crystal	space group	experimental value	theory	remark	highest-frequency Γ mode without LO–TO splitting [cm-1]
wurtzite GaP	P63mc	GaP (zinc blende, F-43m): highest zone-centre phonon 367 cm⁻¹ (Raman spectroscopy)	GGA-PBEsol	without LO-TO splitting	366